With DFT (r2SCAN), we obtain for V5Rh6Ni (Immm) (-2% uniaxial strain parallel to [100]) a calculated band gap of 0.00 eV.
With r²SCAN+D3(BJ)-ATM, we obtain for C4H6N4O3S2 (P-1) a hole mass (harmonic mean over directions) of 6.214 m_e.
Experimentally, TaB2 (AlB2-type hexagonal, P6/mmm) has a bulk modulus of 336.3 GPa (powder, equation of state from high-pressure X-ray diffraction). Calculations on TaB2 (P6/mmm) (on the lattice of CrB2) with r²SCAN+rVV10 yield a bulk modulus of 562 GPa.
With r²SCAN+D3(BJ), we obtain for C5H5ClIAs (P21/m) (at 3 GPa) (remark: doubtful) a hole mass (harmonic mean over directions) of 2.295 m_e.
Experiment gives PbBPO5 (P3121) a volume of 11.55 Å³/atom (diffraction). Calculations on stillwellite-type PbBPO5 with hybrid DFT (HSE06) yield a volume of 12.0 Å³ per atom.
Calculations on CrFCl2 (Immm) (+1% biaxial strain in the (001) plane) with SCAN (remark: doubtful) yield a mean electron effective mass of 1.24 electron masses.
Experiment gives unstrained RbVBr3 (P63/mmc) a volume of 29.85 Å³/atom (diffraction). Calculations on RbVBr3 (P63/mmc) (+0.75% uniaxial strain parallel to [1-100]) with MACE-MPA-0 (machine-learned potential) yield a volume of 32.9 Å³ per atom.
As measured, PtTe2 (P-3m1) has a formation enthalpy of -14 kcal/mol (298 K). Calculations on PtTe2 (P63/mmc) with r²SCAN+D3(BJ) yield a formation energy of -0.14 eV per atom.
With DFT (r2SCAN), we obtain for Al5GaNP3As2 (Pm) a bulk modulus of 92 GPa.
With DFT (PBEsol), we obtain for Hf3NbO8 (Cmmm) (+1% uniaxial strain parallel to [001]) (remark: doubtful: a missing or small moment may come from starting with too little spin, or none) a density of states within about 0.4 eV of the Fermi level of 0.400 states/eV per atom.
With HSE03+SOC, we obtain for W6AgSe8 (R-3) a density of states within about 0.4 eV of the Fermi level of 0.421 states/eV per atom.
Calculations on Ti4IrNiAl6 (Imm2) with OFR2 yield a density of states within about 0.4 eV of the Fermi level of 0.677 states/eV per atom.
With r²SCAN+SOC, we obtain for Pd2AuCuSn4 (P-31m) a formation energy of -0.28 eV per atom.
With DFT (r2SCAN), we obtain for SiBr4 (I-43m) a calculated band gap of 4.67 eV.
With DFT (r2SCAN), we obtain for Na4CuCl5 (R3m) a hole mass (harmonic mean over directions) of 1.962 m_e.
Calculations on Sc5Hf3C8 (R-3m) with SevenNet-l3i5 (machine-learned potential) yield a lowest optical phonon at the zone centre (negative if imaginary) of 128.1 cm⁻¹.